[r²SCAN] La2ZrScGe2 (Immm), at 2 GPa: density of states within about 0.2 eV of the Fermi level = 1.209 states/eV per atom
[PBEsol] GaAl₂BAs₄ (Pm): lowest optical phonon at the zone centre (negative if imaginary) = 75.67 cm⁻¹
[MACE-MPA-0 (machine-learned potential)] WAg₅ (R32): energy of formation = 0.57 eV/atom
[PBEsol] molybdenum diarsenide (MoAs₂) (C2/m), at p = 20 GPa: elastic Debye temperature = 493.4 K
[PBEsol] Cd7HgSe8 (P3m1) (remark: without LO-TO splitting): top optical phonon = 198 cm-1
[HISS+SOC] Sn3HfO8 (Cmmm): calculated smallest direct gap = 5.130 eV
[PBEsol] MgInNO (Pmc2₁): calculated band gap = 0.48 eV
[B3PW91] CaMg₂AsBi (P3m1): calculated band gap = 1.58 eV
[r²SCAN] CrB4 (Immm), +0.8% biaxial strain in the (001) plane: volume = 7.5 Å³/atom; vs measured: unstrained CrB4 (Immm): volume = 7.45 Å³/atom (diffraction)
[rVV10] TiW₂O₈ (C2/m) (remark: doubtful): density = 5.864 g/cm³, lattice constant c = 5.628 Å
[HSE06] TaVPd₁₀ (C2/m), with the lattice vectors of HfTaPd₁₀: density of states within about 0.4 eV of the Fermi level = 0.350 states/eV per atom, spin polarisation near the Fermi level = 8.74 %, largest spin moment on one atom = 1.993 μB
[r²SCAN] Ta₂WRu (Fm3̄m): energy of formation = -0.32 eV/atom
[HISS] Hg2Zn3SeTe4 (R3m): calculated band gap = 0.70 eV
[HSE06] Cu₂MgSiSe₂Te₂ (C2): mean electron mass = 0.17 m_e
[MS1] Co4SbAs3S4 (P1): energy of mixing from CoAsS and CoSbS in the Pca21 structure = 19.48 meV/atom
[PBEsol] sodium metaborate (NaBO₂) (Cc): static permittivity = 4.1